- TiMnSb (P4/nmm): r²SCAN energy of formation -0.2 eV/atom
- Bi3La7N2 (#65): r2SCAN+D4+SOC energy of formation -1.1 eV/atom
- Lu4SO7 (#8): r²SCAN energy of formation -2.8 eV/atom
- NpSb2 (Cmce): LDA (remark: doubtful: it includes the strain energy of another functional's geometry) energy of formation 0.0 eV/atom
- Cr3Ti2Zr2N7 (#160): PBEsol energy of formation -1.3 eV/atom
- ordered GaTe0.5Se0.5 (#62), isolated sheet, thickness 1 layer: rVV10 energy of formation -0.4 eV/atom
- VMoSe4 (#6), isolated sheet, thickness 1 layer: rev-vdW-DF2 energy of formation -0.6 eV/atom
- ordered Hf0.6Zr0.4C (#139): vdW-DF3-opt1 (remark: doubtful: it includes the strain energy of another functional's geometry) energy of formation -1.0 eV/atom
- Ba2SrRuSb2O6 (P-3m1): PBEsol energy of formation -1.8 eV/atom
- TiPt3TeSe7 (#8): rVV10 energy of formation -0.5 eV/atom
- Zn3Ru6VNb2 (#71): PBEsol energy of formation -0.2 eV/atom
- In2Hf6S (#225): r²SCAN energy of formation -0.5 eV/atom
- Pt3PdSi8 (#12): HSE06 energy of formation -0.4 eV/atom
- demicheleite-(Cl) (BiSCl): LDA (remark: doubtful: it includes the strain energy of another functional's geometry) energy of formation -0.8 eV/atom; vs experiment: formation enthalpy = -207.5 kJ/mol, or -0.7169 eV/atom (powder, 298 K, decomposition pressure measurements)
- TaSeTe (#156), isolated sheet, thickness 1 layer: rVV10 energy of formation -0.3 eV/atom
- Cu4AuPd5 (#38): SevenNet-0 (machine-learned potential) energy of formation -0.1 eV/atom
- Ni9Si2Sb (#123): rVV10 energy of formation -0.3 eV/atom
- Pb2MgS2Se (#156): r2SCAN+rVV10 (remark: doubtful: it includes the strain energy of another functional's geometry) energy of formation -1.0 eV/atom
- BaCaZn (P4/mmm): PET-OMAD-S (machine-learned potential) energy of formation -0.1 eV/atom
- Ga2PdIrLa (#129): r2SCAN+SOC energy of formation -0.8 eV/atom
- Pt2Au (P-3m1): r²SCAN energy of formation 0.0 eV/atom
- SnAgPd4 (#12): PET-OMAD-S (machine-learned potential) energy of formation -0.3 eV/atom
- TlHgCl (#129): r2SCAN+SOC energy of formation -0.7 eV/atom
- AlGaS3 (#62): rev-vdW-DF2 (remark: doubtful: it includes the strain energy of another functional's geometry) energy of formation -1.0 eV/atom